crystal; symmetry; system; method; result; experiment
TaMn4Ru; F-43m; +2% biaxial strain in the (111) plane; DFT-r2SCAN; "a-axis length 6.685 Å; mass density 11.17 g/cc; avg. NN distance rNN 2.440 Å; shortest Mn–neighbor distance in the first coordination shell 2.299 Å; largest Mn–ligand distance in the first coordination shell 2.406 Å; out-of-plane strain normal to (111) -1.561 %"; -
Cu2InBSe4; I-4; -; DFT-HSE06; "a-axis length 5.552 Å; c-axis length 10.80 Å; mass density 5.674 g/cc; avg. NN distance rNN 2.239 Å; avg. NN distance (Se) 2.081 Å"; -
B3N2P; I-4m2; -; DFT-r2SCAN; "a-axis length 2.785 Å; c-axis length 11.87 Å; mass density 3.299 g/cc; avg. NN distance rNN 1.676 Å; shortest N–neighbor distance in the first coordination shell 1.636 Å; largest N–ligand distance in the first coordination shell 1.642 Å"; -
HfO2; Pca2_1; -2% biaxial strain in the (100) plane; DFT-r2SCAN; "a-axis length 5.317 Å; unit-cell edge length b 4.930 Å; c-axis length 4.958 Å; mass density 10.76 g/cc; avg. NN distance rNN 2.042 Å; shortest Hf–neighbor distance in the first coordination shell 2.013 Å"; unstrained HfO2 (phase not stated): density 10.2 g/cm³
ordered In0.5Al0.25Ga0.25As0.5Sb0.5; Pm; -3% biaxial strain in the (001) plane; DFT-r2SCAN; "a-axis length 5.931 Å; unit-cell edge length b 4.192 Å; c-axis length 8.864 Å; mass density 5.422 g/cc; avg. NN distance rNN 2.550 Å; shortest In–neighbor distance in the first coordination shell 2.606 Å"; -
V2Co3Ni; Cmmm; -; DFT-r2SCAN; "a-axis length 3.582 Å; unit-cell edge length b 10.85 Å; c-axis length 3.369 Å; mass density 8.557 g/cc; avg. NN distance rNN 2.433 Å; shortest Ni–neighbor distance in the first coordination shell 2.459 Å"; -
ordered AuIn0.5Al0.5SSe; C2; -3% biaxial strain in the (010) plane; DFT-r2SCAN; "a-axis length 7.917 Å; mass density 6.483 g/cc; avg. NN distance rNN 2.351 Å"; -
ZrNbWPd; Immm; -2% uniaxial strain along [010]; DFT-r2SCAN; "a-axis length 3.443 Å; unit-cell edge length b 4.430 Å; c-axis length 18.08 Å; mass density 11.43 g/cc; avg. NN distance rNN 2.803 Å; shortest Pd–neighbor distance in the first coordination shell 2.798 Å"; -
Ca2N2S; C2/c; -; DFT-r2SCAN; "a-axis length 13.71 Å; unit-cell edge length b 3.924 Å; c-axis length 6.733 Å; mass density 2.676 g/cc; avg. NN distance rNN 1.992 Å; angle β between the conventional lattice vectors a and c 106.0 °"; -
Cu2ZnSiS4; Pmn21; -; DFT-r2SCAN; "a-axis length 7.312 Å; unit-cell edge length b 6.410 Å; c-axis length 6.115 Å; mass density 4.042 g/cc; avg. NN distance rNN 2.199 Å"; a = 7.437, b = 6.4, c = 6.139 Å (single crystal, 296 K, single-crystal X-ray diffraction, on the paper's own axes), density 3.97 g/cm³ (orthorhombic wurtz-stannite, calculated from X-ray cell)
emplectite CuBiS2; -; -; DFT-r2SCAN; "a-axis length 6.221 Å; unit-cell edge length b 3.913 Å; c-axis length 14.46 Å; mass density 6.354 g/cc; avg. NN distance rNN 2.367 Å; shortest Bi–neighbor distance in the first coordination shell 2.568 Å"; a = 6.141, b = 3.919, c = 14.524 Å (powder X-ray diffraction with Si standard, on the paper's own axes), density 6.38 g/cm³ (emplectite, 298 K, specific gravity)
ordered Ge0.3Si0.7; I-4m2; -; DFT-r2SCAN; "a-axis length 3.895 Å; c-axis length 27.54 Å; mass density 3.296 g/cc; avg. NN distance rNN 2.379 Å"; -
TiSiC2; P-4m2; -1.5% uniaxial strain along [110]; DFT-r2SCAN; "a-axis length 3.182 Å; c-axis length 4.630 Å; mass density 3.542 g/cc; avg. NN distance rNN 1.940 Å; shortest Ti–neighbor distance in the first coordination shell 2.028 Å; largest Ti–ligand distance in the first coordination shell 2.028 Å"; -
ordered Sc0.5In0.25Ga0.25N; Amm2; -1.2% uniaxial strain along [100]; DFT-r2SCAN; "a-axis length 3.376 Å; unit-cell edge length b 6.853 Å; c-axis length 9.650 Å; mass density 4.917 g/cc; avg. NN distance rNN 2.036 Å; shortest N–neighbor distance in the first coordination shell 1.989 Å"; -
Ca4AsS2Cl; I4/mmm; -; DFT-r2SCAN; "a-axis length 5.780 Å; c-axis length 11.71 Å; mass density 2.842 g/cc; avg. NN distance rNN 2.863 Å"; -
ordered In0.25Al0.75P0.75As0.25; Pmm2; at 3 GPa; DFT-r2SCAN; "a-axis length 3.936 Å; unit-cell edge length b 3.936 Å; c-axis length 11.14 Å; mass density 3.500 g/cc; avg. NN distance rNN 2.385 Å; shortest P–neighbor distance in the first coordination shell 2.354 Å"; -
MgPdNiIn; F-43m; -; DFT-r2SCAN; "a-axis length 6.290 Å; mass density 8.122 g/cc; avg. NN distance rNN 2.724 Å"; -
LiHSe; Cc; +0.8% uniaxial strain along [001]; DFT-HSE06; "a-axis length 5.856 Å; unit-cell edge length b 5.857 Å; c-axis length 6.447 Å; mass density 2.615 g/cc; avg. NN distance rNN 1.850 Å; shortest H–neighbor distance in the first coordination shell 1.468 Å"; -
Cu2CdSiSe4; Pmn21; +1% uniaxial strain along [010]; DFT-HSE06; "a-axis length 8.011 Å; unit-cell edge length b 6.934 Å; c-axis length 6.585 Å; mass density 5.298 g/cc; avg. NN distance rNN 2.372 Å; shortest Se–neighbor distance in the first coordination shell 2.293 Å"; -
ordered In0.5Ga0.5S0.5Se0.5; Pmn2_1; -; DFT-PBEsol; "a-axis length 3.881 Å; unit-cell edge length b 4.556 Å; c-axis length 10.30 Å; mass density 5.388 g/cc; avg. NN distance rNN 2.423 Å; mean separation ⟨d⟩ between selenium and its 3 closest neighbors 2.542 Å"; -
WMo2; P-1; +1.5% biaxial strain in the (010) plane; DFT-r2SCAN; "a-axis length 2.782 Å; unit-cell edge length b 5.182 Å; c-axis length 6.973 Å; mass density 12.99 g/cc; avg. NN distance rNN 2.704 Å; shortest Mo–neighbor distance in the first coordination shell 2.703 Å"; -
In3Ga3Sb2P4; Cm; -0.8% biaxial strain in the (001) plane; DFT-r2SCAN; "a-axis length 15.47 Å; unit-cell edge length b 4.119 Å; c-axis length 9.889 Å; mass density 5.039 g/cc; avg. NN distance rNN 2.466 Å; shortest Sb–neighbor distance in the first coordination shell 2.594 Å"; -
ordered Hf0.5Zr0.5RuSb; P-4m2; -1.2% uniaxial strain along [110]; DFT-r2SCAN; "a-axis length 4.436 Å; c-axis length 6.326 Å; mass density 9.546 g/cc; avg. NN distance rNN 2.721 Å; shortest Hf–neighbor distance in the first coordination shell 2.717 Å; largest Hf–ligand distance in the first coordination shell 2.717 Å"; -
SrGeSO6; P312; -; DFT-r2SCAN; "a-axis length 4.753 Å; c-axis length 5.402 Å; mass density 4.529 g/cc; avg. NN distance rNN 1.795 Å"; -